formula, symmetry, case, method, remark, result, measured
KLaHf2O6, Amm2, started as Cm, PBE0@PBE, -, calculated minimum direct band gap 6.384 eV, -
La2PtNi3, "R-3m, #166", -, r²SCAN+rVV10, -, density of states within about 0.2 eV of the Fermi energy 0.541 states/eV per atom, -
hydrogen chloride, "Pnma, #62", at 1.5 GPa, TASK, -, electron effective mass 0.81 m_0, -
Cu3In2Sb, "Amm2, #38", -, SevenNet-0 (machine-learned potential), -, minimum optical phonon frequency ω_min at the Γ point (imaginary modes negative) -37.91 cm^-1, -
PNO2F6, "C2/m, #12", at 2 GPa, QSGW, -, calculated VBM–CBM gap 11.4 eV, -
ScWCr, "Imma, #74", -, DFT (r2SCAN), doubtful: it includes the strain energy of another functional's geometry, formation energy per atom 0.2 eV atom⁻¹, -
Sr4PBr5, "C2/m, #12", -, DFT (r2SCAN), -, transverse sound velocity v_t of the polycrystalline aggregate 1.769 km s⁻¹; Debye characteristic temperature from elastic data 177.2 K, -
HfPd2Cu, "I4/mmm, #139", -, DFT (r2SCAN), -, density of states within about 0.2 eV of the Fermi energy 0.364 states/eV per atom; avg. Fermi velocity v_F 5.590 10⁵ m/s, -
alpha-ZrSi, Pnma, -, DFT (PBEsol), -, density of states within about 0.4 eV of the Fermi energy 0.306 states/eV per atom, -
vanadium metal, "Fm-3m, #225", -, SCAN, doubtful: it includes the strain energy of another functional's geometry, E − E_bcc 239.1 meV atom⁻¹, -
FeCoNi4, "P2_1/m, #11", -, DFT (r2SCAN), -, density of states within about 0.4 eV of the Fermi energy 0.864 states/eV per atom; spin polarization ratio near the Fermi energy -68.94 %; maximum atom-resolved spin moment 3.093 μ_B, -
Hf3Ru4N7, "C2/m, #12", -, hybrid DFT (HSE06), -, formation energy per atom -0.6 eV atom⁻¹, -
TiTa3, "Fm-3m, #225", -, WC, -, density of states within about 0.2 eV of the Fermi energy 1.708 states/eV per atom; avg. Fermi velocity v_F 4.275 10⁵ m/s, -
C6H10Cl4N4Pt, "P-1, #2", at 3 GPa, HSE06+D3, -, a 6.787 Å; b lattice parameter 6.691 Å; c lattice constant 7.002 Å; crystallographic density D_x 2.885 g/cm3; average nearest-neighbor distance ⟨d_NN⟩ 1.267 Å; shortest Pt nearest-neighbour distance 2.287 Å, "C6H10Cl4N4Pt (P-1): a = 7.022 Å (293 K, powder X-ray diffraction, on the paper's own axes)"
CoMo2Ni3GeSi5, "P4mm, #99", -, MACE-MPA-0 (machine-learned potential), -, minimum optical phonon frequency ω_min at the Γ point (imaginary modes negative) 67.32 cm^-1, -
CuHg2TlSe4, "Cm, #8", -, PET-OMAD-S (machine-learned potential), -, formation energy per atom -0.2 eV atom⁻¹, -